With HSE06, we obtain for tetragonal NaSn in I4₁/acd, No. 142 a calculated least direct gap of 0.77 eV. With HSEsol, we obtain for chalcopyrite CuGaS₂ in I4̄2d, No. 122 a calculated least direct gap of 2.20 eV, a density of 4.47 g/cm³ and an energy above competing phases of -115 meV/atom. As measured, CuGaS2 (I-42d) has a band gap of 2.43 eV and a density of 4.35 g/cm³ (gallite, calculated from X-ray cell). With HSE06, we obtain for Mg2CdTeSe2 in Cmc21 a calculated least direct gap of 2.82 eV. With HSE06, we obtain for tetragonal MgHg₄Te₅ in I4̄m2, No. 119 a calculated least direct gap of 0.49 eV and a calculated band gap with spin-orbit coupling of 0.20 eV. Calculations on monoclinic K₂PaF₇ in C2/c, No. 15 with r²SCAN+rVV10 yield a calculated least direct gap of 4.63 eV. Calculations on β′-MoO₃ with HSE06 yield a calculated least direct gap of 2.83 eV. When MoO3 (orthorhombic alpha-MoO3, Pnma) is measured, the smallest direct gap is 3.2 eV (nanostructure, diffuse reflectance spectroscopy). Calculations on BaNi4O8 in R-3m with r²SCAN+U yield a calculated least direct gap of 0.48 eV and a calculated band gap with spin-orbit coupling of 0.47 eV. With r²SCAN+U, we obtain for monoclinic SrCu(SO₃)₂ in C2/c, No. 15 a calculated least direct gap of 1.94 eV. Calculations on β-Ag₃VO₄ with HSE06 yield a calculated least direct gap of 2.35 eV. Calculations on rhombohedral BiGeTe₃ in R3̄, No. 148 with HSE06 yield a calculated least direct gap of 0.83 eV. With HSE06, we obtain for tetragonal SrC2 in I4/mmm a calculated least direct gap of 3.82 eV, a density of 3.24 g/cm³ and an energy above competing phases of 20 meV/atom. As measured, it has a density of 3.2 g/cm³ (tetragonal). Calculations on K2SrTi10O22 in Cm with r²SCANh yield a calculated least direct gap of 4.30 eV, a calculated band gap with spin-orbit coupling of 4.07 eV, a density of 3.79 g/cm³ and an energy above competing phases of 8 meV/atom. With HSE06, we obtain for orthorhombic SbF₃ in Ama2, No. 40 a calculated least direct gap of 6.11 eV and a calculated band gap with spin-orbit coupling of 5.61 eV. Measurements on SbF3 (Ama2) find an optical gap of 4.3 eV (UV-vis-NIR absorption edge). Calculations on rhombohedral Mg₄ZnSe₅ in R3m, No. 160 with HSE06 yield a calculated least direct gap of 3.01 eV. With HSE06, we obtain for tetragonal Ga₂AlP₃ in I4̄m2, No. 119 a calculated least direct gap of 2.51 eV. Calculations on orthorhombic Cd₃Zn₂TeSe₄ in Imm2, No. 44 with HSE06 yield a calculated least direct gap of 1.28 eV.